Calculated properties

Formula; Space group; System; Functional; Remark; Atomic volume [A^3/atom]; experimental value
LuCsS2; P6_3/mmc, no. 194; (0001) in-plane biaxial strain of -1.5%; PET-OMAD-S+D3(BJ) (machine-learned potential); -; 25.0; -
vacancy-ordered double perovskite Cs2SnCl6; Fm-3m; -; PET-OMat-S (machine-learned potential); -; 34.6; volume 30.77 Å³/atom (diffraction)
VTiCN; R3m; -; PET-OMat-S (machine-learned potential); -; 9.4; -
B4N3Sb; P-6m2, no. 187; -; PBE+D3(BJ); -; 12.8; -
TaSi5C6; P3m1, no. 156; -; PET-OMat-S (machine-learned potential); -; 11.1; -
Sb; P6/mmm, no. 191; 1 GPa; CHGNet 0.3.0 (machine-learned potential); -; 29.1; Sb (R-3m) at ambient pressure: volume 29.99 Å³/atom (78 K, diffraction)
BiInCuAu; P3m1, no. 156; -; PBEsol; -; 21.4; -
Co6ZrGe6; P6/mmm, no. 191; (11-20) in-plane biaxial strain of +0.8%; LDA; -; 12.6; unstrained Co6ZrGe6 (P6/mmm): volume 13.32 Å³/atom (diffraction)
H2ZrTeO6; R-3, no. 148; 16 GPa; r2SCAN; -; 8.6; -
PdPt4; C2/m, no. 12; (001) in-plane biaxial strain of -1%; PBEsol; -; 14.8; -
Zn5NiMn4; Cmmm, no. 65; (001) in-plane biaxial strain of +1%; PET-OMat-S (machine-learned potential); -; 13.3; -
Ti2NbHf2C5; R3m, no. 160; (0001) in-plane biaxial strain of -0.75%; PBE; -; 11.2; -
K2TeCl6; Fm-3m, no. 225; 1 GPa; PBE; -; 29.0; K2TeCl6 (Fm-3m) at ambient pressure: volume 28.96 Å³/atom (diffraction)
MgGeP2; I-42d, no. 122; -; PBEsol; -; 21.9; -
Ni5Ca; P6/mmm, no. 191; -; PBEsol; -; 13.2; -
Rb4Si2GeCS2; Cm, no. 8; [100] axis strained uniaxially by +0.8%; PBEsol+D3(BJ); -; 25.7; -
α-Ca; -; -; PBEsol; -; 40.6; volume 43.63 Å³/atom (299 K, diffraction)
LiNb; Pm-3m, no. 221; -; PBE; -; 15.4; -
Hf3N4; I-43d, no. 220; (001) in-plane biaxial strain of +0.8%; SevenNet-l3i5 (machine-learned potential); -; 15.7; -
isoferroplatinum (FePt3); -; -; PBE; not the ground state; 14.9; volume 14.42 Å³/atom (diffraction)
ZrNbCrN3; Imm2; -0.75% biaxial strain in the (001) plane; PBEsol; -; 10.3; -
WMoO4; Cmmm; +1.5% uniaxial strain along [010]; r2SCAN; -; 11.1; -
Ge5SiN8; I-4, no. 82; (001) in-plane biaxial strain of +1%; PET-OMAD-S (machine-learned potential); -; 11.1; -
AlGa5N6; P31m, no. 157; [11-20] axis strained uniaxially by -1%; GFN1-xTB (tight binding); -; 12.8; -